First-principles data

We ran GGA-PBEsol on AlO₄V₂ (space group I4₁/amd) and found that its calculated energy gap is 0.00 eV. When HfLi₂O₃ (space group C2/m) ((001) biaxial strain, ε = +1%) is calculated with HSE06@PBE, the calculated energy gap is 5.96 eV. When BrClLiNa (space group R3m) (-0.75% uniaxial strain parallel to [0001]) is calculated with GW (G₀W₀@PBE), the calculated energy gap is 7.04 eV. When AlSb (space group F4̄3m) is calculated with LDA+SOC, the calculated energy gap is 0.95 eV. When it is measured, the band gap is 1.6 eV. When HfS₄Zr (space group P3̄m1) is calculated with LDA (VWN), the calculated energy gap is 0.57 eV. We ran vdW-DF-C09 on CdCoO₂ (space group Pmmm) and found that its calculated energy gap is 0.00 eV. We ran HSEsol on Cd₂MgTe₃ (space group Cmc2₁) and found that its calculated energy gap is 1.92 eV. We ran DFT-LDA on In2Ga2As3Sb (space group P3m1) and found that its calculated energy gap is 0.00 eV. We ran GGA-PBEsol on pyrochlore Gd₂Mo₂O₇ (+0.5% uniaxial strain parallel to [001]) and found that its calculated energy gap is 0.00 eV. We ran PBE0@PBE on rocksalt PbTe ((001) biaxial strain, ε = +1%) and found that its calculated energy gap is 1.63 eV. In the lab, unstrained PbTe (rock-salt, Fm-3m) shows a band gap of 0.3 eV. We ran PBE0@PBE on an isolated sheet of CGe₂O₂ (in-plane ε_xx = ε_yy = -1.5%) and found that its calculated energy gap is 3.92 eV. We ran PBE+D3(BJ) on GaAl2Sb2As (space group Cm) and found that its calculated energy gap is 0.36 eV. When LaNb₂O₈Sc (space group I4̄) is calculated with RPBE, the calculated energy gap is 3.54 eV. When OZn (space group P6₃/mmc) is calculated with GW (G₀W₀@PBE), the calculated energy gap is 1.89 eV. In experiments on OZn (phase not stated), the band gap is 3.4 eV (bulk, experimental value). When wurtzite CdSe (space group P6₃mc) (shear strain of +2.25% between the [112̄0] and [11̄00] directions) is calculated with HSEsol, the calculated energy gap is 1.56 eV. As measured, unstrained CdSe (P63mc) has a band gap of 1.7 eV (300 K). We ran r2SCAN meta-GGA on O₆PbSnSr₂ (space group Fm3̄m) (fixed Sr₂TiSnO₆ cell) and found that its calculated energy gap is 1.76 eV. We ran rSCAN on 3C-CGe and found that its calculated energy gap is 1.93 eV. We ran revPBE on Al₂O₄Zn spinel and found that its calculated energy gap is 3.85 eV. We ran HSE06 hybrid DFT on Te-I ((0001) biaxial strain, ε = +2%) (remark: doubtful: the step to a band edge, which was taken from another method's bands, may not hold here) and found that its calculated energy gap is 0.42 eV. Experiment gives unstrained Te (hexagonal, P3121) a band gap of 0.34 eV. When Ag2ClBr (space group R-3m) (-1.5% biaxial strain in the (0001) plane) is calculated with DFT-LDA, the calculated energy gap is 0.47 eV. When Co₄GaMn₂Pb (space group R3̄m) is calculated with GGA-PBE, the calculated energy gap is 0.00 eV. When B₂InN₃ (space group Cmc2₁) (+1.5% (100) biaxial strain, out-of-plane dimension fixed) is calculated with PBE+D4, the calculated energy gap is 0.56 eV. When NaCl-type ILi is calculated with GW (G₀W₀@PBE), the calculated energy gap is 6.03 eV. Measurements on it find a band gap of 6.1 eV (rock salt, mostly low-temperature values). We ran HSE06@PBE on AsPSnZn (space group I2₁2₁2₁) ((001) biaxial strain, ε = +1%) and found that its calculated energy gap is 0.79 eV.